Computed values

r²SCAN gives RuCo$_{2}$Ag (P3m1, #156) an atomic volume of 13.2 Å³/atom.
LDA predicts that 3C-carborundum (F$\bar{4}$3m, #216) has an atomic volume of 10.2 Å³/atom. Measurements on SiC (F-43m) find a volume of 10.35 Å³/atom (diffraction).
r²SCAN predicts that Ba$_{3}$As$_{2}$P$_{4}$N$_{8}$O$_{6}$ (P$\bar{1}$, #2) has an atomic volume of 13.7 Å³/atom.
GGA-PBEsol predicts that YAlO$_{2}$S (P4mm, #99) has an atomic volume of 14.4 Å³/atom.
r²SCAN predicts that zinc monoxide (F$\bar{4}$3m, #216) has an atomic volume of 11.8 Å³/atom. When ZnO (P63mc) is measured, the volume is 11.80 Å³/atom (diffraction).
PET-MAD-S 1.6 (machine-learned potential) gives PbCdSe$_{2}$ (R$\bar{3}$m, #166) (uniaxial [0001] strain of -1%) an atomic volume of 26.0 Å³/atom.
rev-vdW-DF2 gives CsRb$_{3}$I$_{8}$ (Cm, #8) an atomic volume of 52.3 Å³/atom.
HSE06 predicts that CuGaSeTe (I2$_{1}$2$_{1}$2$_{1}$, #24) (under biaxial strain of +1.6% in the (100) plane) has an atomic volume of 25.1 Å³/atom.
optB88-vdW gives gallium sesquioxide (R3m, #160) (under biaxial strain of -0.5% in the (0001) plane) an atomic volume of 10.7 Å³/atom. Experiment gives unstrained Ga2O3 (C2/m) a volume of 10.44 Å³/atom (273 K, diffraction).
GGA-PBEsol predicts that MgZn$_{5}$O$_{6}$ (P$\bar{3}$m1, #164) (at a pressure of 12 GPa) has an atomic volume of 9.1 Å³/atom.
HSE06 predicts that AlNb$_{2}$Ru$_{3}$ (P4/mmm, #123) has an atomic volume of 14.8 Å³/atom.
HSEsol gives Ga3AlBi3N (No. 25) an atomic volume of 23.1 Å³/atom.
MACE-MPA-0 (machine-learned potential) predicts that Zr$_{4}$AuAg (P4/mmm, #123) has an atomic volume of 21.4 Å³/atom.
r²SCAN gives Y$_{2}$Au$_{2}$S$_{3}$O (Pm, #6) (remark: doubtful: it relaxed to a cell whose proportions differ from the given one's by over 8%) an atomic volume of 22.5 Å³/atom.
HSE06 predicts that Hf$_{2}$CoN (Cmcm, #63) has an atomic volume of 13.7 Å³/atom.
SevenNet-0 (machine-learned potential) gives Ti$_{3}$Ag$_{2}$NiGaAl$_{2}$ (Amm2, #38) (remark: doubtful: it relaxed to a cell whose proportions differ from the given one's by over 8%) an atomic volume of 15.7 Å³/atom.
PET-MAD-S 1.6 (machine-learned potential) predicts that Rb$_{2}$LiAsF$_{6}$ (Fm$\bar{3}$m, #225) has an atomic volume of 14.6 Å³/atom.
r²SCAN predicts that BiInS$_{3}$ (R$\bar{3}$, #148) has an atomic volume of 24.9 Å³/atom.
PET-OMat-S (machine-learned potential) gives LuMoO$_{4}$Cl (P$\bar{1}$, #2) (under biaxial strain of +2% in the (001) plane) an atomic volume of 17.4 Å³/atom.
SevenNet-l3i5 (machine-learned potential) gives MgPb4Se5 (C2/m) an atomic volume of 28.2 Å³/atom.
HSE06 gives CdHgS$_{2}$ (P$\bar{4}$m2, #115) (at a pressure of 4 GPa) an atomic volume of 24.3 Å³/atom.
r²SCAN predicts that CsK$_{2}$H$_{2}$F (Immm, #71) has an atomic volume of 25.0 Å³/atom.
r2SCAN+rVV10 gives SeS (P1) (+1.5% biaxial strain in the (010) plane) (remark: doubtful: it relaxed to a cell whose proportions differ from the given one's by over 8%) an atomic volume of 25.8 Å³/atom.
GGA-PBEsol gives PtZnF$_{4}$ (I$\bar{4}$, #82) an atomic volume of 13.6 Å³/atom.